compound	symmetry	system	observed	method	volume [Å³ per atom]
Al1 Be1 N4 P1 Zn1	Pna2₁	-	-	DFT (r2SCAN)	9
Co3 Fe4 Pt1	R-3m	-	-	DFT (r2SCAN)	12
Ga2 Hf1 O5	Cmcm	-	-	DFT (r2SCAN)	12
Bi1 Ge1 I1 Se2	R3m	-	-	r²SCAN+D4	30
Al3 Cu1 Ni2	Cmmm	-	-	DFT (r2SCAN)	12
Fe1 O6 Ta1 Ti1	Ima2	-	-	r²SCAN+U	12
CrVO4-type TiSiO₄	-	-	-	hybrid DFT (HSE06)	11
Be7 Hg1 Te8	P-42m	-	-	DFT (r2SCAN)	24
KCdBrCl2	Pnma	no spin	-	r²SCAN+rVV10	27
Be2 Sc1	Fd-3m	-	-	DFT (r2SCAN)	13
Ca2 K1 Nb3 O10	P2₁/m	-	volume 13.85 Å³/atom (diffraction)	DFT (r2SCAN)	14
Ag24 F1 O31 Sb7 Tc1	P1	-	-	DFT (r2SCAN)	14